Within PBEsol, PtZn₃ (Pmm2) is found to have a lowest optical phonon at the zone centre (negative if imaginary) of 87.76 cm⁻¹, an electron-phonon coupling constant λ of 0.403 and an electrons' mean free path at 300 K of 11.63 nm.
Within PBEsol, Ti₈CuRuRh₂ (I4/mmm) is found to have an elastic constant C33 of 230.8 GPa, an elastic constant C44 of 99.55 GPa, a Poisson's ratio (Hill average) of 0.292, a longitudinal speed of sound in a polycrystal of 6.268 km/s, a transverse speed of sound in a polycrystal of 3.399 km/s and an elastic Debye temperature of 459.8 K.
Within PET-OMAD-S+D3(BJ) (machine-learned potential), NaLiAl₂Se₄ (I4̄) (remark: doubtful: it relaxed to a cell whose proportions differ from the given one's by over 8%) is found to have an energy of formation of -1.0 eV per atom.
Within r²SCAN, BaSrMo₂O₈ (Pm) (+1.6% biaxial strain in the (100) plane) is found to have an energy relative to the unstrained cell of 1.322 meV/atom and a mean in-plane stress, positive in tension of 0.817 GPa.
Within SOGGA, FeAl₂ (Fddd) is found to have an energy of formation of -0.3 eV per atom. In the lab, FeAl2 (P-1) shows a formation enthalpy of -18.9 kcal/mol (298 K).
Sc₂HfAu₂ (P3̄m1) was studied in PBEsol, where its bulk modulus equals 106 GPa.
Ga₂O₃ (Pbcn) (-2% uniaxial strain along [001]) was studied in DD-r2SCANH, where its calculated smallest direct gap equals 5.628 eV. Experimentally, unstrained Ga2O3 (β, C2/m) has a smallest direct gap of 4.9 eV (ARPES).
BaSrAuP (F4̄3m) was studied in PBEsol+D3(BJ), where its hole mass (harmonic mean over directions) equals 0.198 m_e.
Within MACE-MPA-0 (machine-learned potential), Ti₂PtAg (P4/mmm) is found to have a volume of 16 Å³ per atom.
Mg3Al (Pm-3m) was studied in LDA, where its energy of formation equals 0.0 eV per atom.
B2 MnRh (+0.8% biaxial strain in the (110) plane) was studied in HSEsol (remark: without LO-TO splitting), where its top optical phonon equals 236 cm⁻¹.
In₅AlAs₃Bi₃ (P3m1) was studied in r2SCAN+rVV10, where its volume equals 32 Å³ per atom.
ScRuNiGa (F4̄3m) was studied in r²SCAN, where its density of states within about 0.2 eV of the Fermi level equals 0.252 states/eV per atom and its mean Fermi velocity equals 3.925 10⁵ m/s.
Mg₂ZnCdTi₂O₈ (Imm2) was studied in SevenNet-l3i5 (machine-learned potential), where its energy of formation equals -2.4 eV per atom.
Within HSE06, LiIrO₂ (P3̄m1) is found to have a calculated smallest direct gap of 3.442 eV.
Within HSE06, Co2NiSi3 (C2/m) is found to have a volume of 11 Å³ per atom.
Pb₃Sn₃S₄Se₂ (P3m1) (+1% uniaxial strain along [0001]) was studied in N12, where its lowest optical phonon at the zone centre (negative if imaginary) equals 18.16 cm⁻¹.
Within r²SCAN, Ni₄InAl₃ (P4/mmm) is found to have a volume of 13 Å³ per atom.
Cu2ZnSnS4 (I-42m) was studied in HSE06, where its volume equals 20 Å³ per atom. Measurements on Cu2ZnSnS4 (I-4) find a volume of 20.02 Å³/atom (293 K, diffraction).
Within PBEsol, VFeSb (P63/mmc) (remark: doubtful) is found to have a spin polarisation near the Fermi level of 12.39 % and a largest spin moment on one atom of 0.330 μB.
Within SOGGA11, GaIn₄P₂As₃ (Imm2) is found to have a volume of 27 Å³ per atom.
Pb₄MgSe₂Te₃ (R3m) was studied in PBEsol, where its mean electron mass equals 0.19 electron masses.
Cs₂AgIrCl₆ (P3̄m1) was studied in PBEsol (remark: without LO-TO splitting), where its top optical phonon equals 313 cm⁻¹.
Within LDA, Zn₂Hg₂SeTe₃ (Pmm2) is found to have a volume of 29 Å³ per atom.
SrRuSi₃ (I4mm) was studied in LAK, where its volume equals 18 Å³ per atom.
YRuIr (Imma) (-1.5% biaxial strain in the (001) plane) was studied in PBEsol+DMFT, where its calculated band gap equals 0.0 eV.
Zr₅Zn (P4/mmm) was studied in HISS (remark: without LO-TO splitting), where its top optical phonon equals 196 cm⁻¹.
Ba₂CaAu (P4/mmm) was studied in PBEsol, where its density of states within about 0.2 eV of the Fermi level equals 1.045 states/eV per atom, its mean Fermi velocity equals 3.127 10⁵ m/s, its shear modulus (Hill average) equals 10.41 GPa, its Young's modulus (Hill average) equals 26.66 GPa, its elastic constant C11 equals 42.38 GPa and its elastic constant C12 equals 10.97 GPa.
Within GW (G₀W₀@HSE06), Te₂As₂S (R3̄m) is found to have a calculated smallest direct gap of 0.907 eV.
Ca₃ZnN₂O (P4/mmm) was studied in HSE06, where its energy of formation equals -1.4 eV per atom.
RbSrMg₄ (F4̄3m) (on the lattice of BaSrMg4) was studied in mBEEF (remark: doubtful), where its density of states within about 0.2 eV of the Fermi level equals 0.780 states/eV per atom.
AgGaSTe (Cc) was studied in BEEF-vdW, where its energy of formation equals -0.4 eV per atom.